Simulation summary

PBEsol predicts that Ta6C (P-31m, #162) has a V/N of 16.4 Å³/atom.

EAM (force field) predicts that Ta7Mo (I4/mmm, #139) has a V/N of 17.6 Å³/atom.

MEAM (force field) gives Pt (R-3m) (+1% biaxial strain in the (0001) plane) a V/N of 15.2 Å³/atom. In the lab, unstrained Pt (Fm-3m) shows a volume of 15.09 Å³/atom (diffraction).

SevenNet-l3i5 (machine-learned potential) gives Mn5S6 (P-31c, #163) (remark: not the ground state) a V/N of 17.3 Å³/atom.